rhombohedral Pb6CdSTe6 (space group R3m) by PBEsol => elastic constant C13 37.99 GPa, elastic constant C33 66.42 GPa, elastic constant C44 29.19 GPa, ν_VRH 0.306, longitudinal sound velocity vl (polycrystalline) 3.063 km/s, vt (polycrystal) 1.619 km/s
monoclinic Tl3In2Cl2Br3 (space group Cm) by r2SCAN => mean atomic volume 35 Å³/atom
9R-BaRuO3 (space group R-3m) by PET-MAD-S 1.6 (machine-learned potential) => lowest optical phonon frequency at Γ (imaginary shown as negative) 51.85 cm⁻¹
tetragonal silver indium iodide (AgInI4) (space group I-4) by MACE-MPA-0 (machine-learned potential) => elastic constant C44 5.23 GPa, ν_VRH 0.271, longitudinal sound velocity vl (polycrystalline) 1.382 km/s, vt (polycrystal) 0.775 km/s, θD from elastic constants 70.83 K
Ti4MoPd (space group P4/mmm) by AM05 => ΔEf -0.2 eV per atom
ZrTi2VN4 (space group R3m) by HSE06 => calculated band-gap energy 0.0 eV
GaAlB3N5 (space group R3m), at 10 GPa by r2SCAN (remark: without LO-TO splitting) => top zone-centre optical mode 1270 cm⁻¹
tetragonal Sc-Hf-Au compound Sc2HfAu (space group P4/mmm) by HSE06 => elastic constant C13 70.73 GPa, elastic constant C33 136.6 GPa, elastic constant C44 69.26 GPa, ν_VRH 0.265, longitudinal sound velocity vl (polycrystalline) 4.245 km/s, vt (polycrystal) 2.402 km/s
orthorhombic magnesium zinc sulfide (MgZn2S3) (space group Imm2) by HISS => calculated band-gap energy 4.2 eV
orthorhombic platinum germanide (PtGe2) (space group Pnnm) by HISS => mean atomic volume 17 Å³/atom [observed: volume 17.39 Å³/atom (diffraction)]
orthorhombic Ti-Ni compound TiNi5 (space group Cmmm) by SevenNet-l3i5 (machine-learned potential) => ΔEf -0.3 eV per atom
Rb5H4Cl (space group Immm) by PBEsol => electron effective mass m* 0.57 m_0